Simulation summary

Compound; Space group; System; experiment; Theory; Remark; Computed band gap [eV]
In2Ga2AlAs5; R3m, No. 160; -; -; DFT-PBEsol; doubtful: the gap is so narrow that the bands may be crossed or inverted; 0.04
monoclinic germanium arsenide; -; -; band gap 0.8 eV (monoclinic layered, single crystal, 77 K, scanning tunnelling spectroscopy); HSE06@PBE; -; 0.75
lanthanum lutetium oxide; P3m1, No. 156; (11-20)-oriented surface, 7.5 Å film; bulk LaLuO3 (perovskite, Pnma): optical gap 5.6 eV; HSE06@PBE; -; 4.35
hexagonal yttrium oxide; P-3m1, No. 164; (11-20)-oriented surface, 3.6 Å film; bulk Y2O3 (Ia-3): optical gap 5.61 eV (polycrystal, Tauc analysis of the UV absorption edge); DFT-PBE; -; 2.78
litharge (lead(II) oxide); -; -; band gap 1.9 eV (tetragonal alpha-PbO, optical measurement); DFT (LDA); -; 1.24
Na3SbS4; I-43m; -; -; HSE06@PBE; -; 3.06
K8ZnHgP2As2; Pm, No. 6; -; -; DFT-PBE; -; 0.91
Ga2GeSiO7; Cm; -; -; HSE06@PBE; -; 4.87
Cr4S3OBr4; -; sheet; -; rev-vdW-DF2; -; 0.35
InGaSe2; P63mc, No. 186; isolated sheet, 1 layer; -; PBE+D3(BJ); -; 1.60
MnP-type platinum monogermanide; Pnma, No. 62; (100)-oriented surface, 11.4 Å film; bulk PtGe (Pnma): band gap 0 eV (a metal, no gap); DFT-PBEsol; -; 0.00
LiCuBr2; P-4m2; sheet, 1 layer; -; DFT-HSE06; -; 4.13
wurtzite tin carbide; -; (11-20)-oriented surface, 5.3 Å film, hydrogen-capped; -; PBE+D3(BJ); -; 3.13
MgSnAs2; R3m, No. 160; (11-20)-oriented surface, 8.6 Å film; -; DFT-PBEsol; -; 0.59
VNbN2; P3m1, No. 156; (11-20)-oriented surface, 9.3 Å film; -; DFT-PBEsol; -; 0.00
In2Al3As4Sb; Cm, No. 8; -; -; r2SCAN+D3(BJ); -; 1.18
YAl3N4; Cmmm, No. 65; -; -; DFT-PBE; -; 1.75
In5P3As2; I-4m2, No. 119; -; In5P3As2 (alloy, F-43m): band gap 0.93 eV (film, 4 K, photoluminescence); DFT-PBE; -; 0.22
In2Ga3P5; Imm2, No. 44; -; Ga0.6In0.4P (alloy, F-43m): optical gap 1.85 eV (approximate, 3.5-4 nm film made by ion implantation on GaP(111), optical absorption); PBE0@PBE; -; 2.28
CsAgCl2; Cmcm; (001) surface, 5.8 Å film; CsAgCl2 (Cmcm): optical gap 4.38 eV (powder, indirect, microcrystals grown with NaCl additive (Na/Ag = 0.5), Tauc plot); HSE06@PBE; -; 4.35
HgZnSeTe; P3m1, No. 156; -; -; HSE03; -; 0.43
scandium aluminate; R3c, No. 161; (11-20)-oriented surface, 7.6 Å film; -; DFT (LDA); -; 3.62
TiMo2NiGe8; Pm, No. 6; -; -; vdW-DF; -; 0.00
vanadium dioxide; Pnma, No. 62; (010)-oriented surface, 7.7 Å film; bulk VO2 (phase not stated): band gap 0.61 eV (semiconducting phase, from analysis of transport data, electrical measurements); DFT-PBE; -; 0.00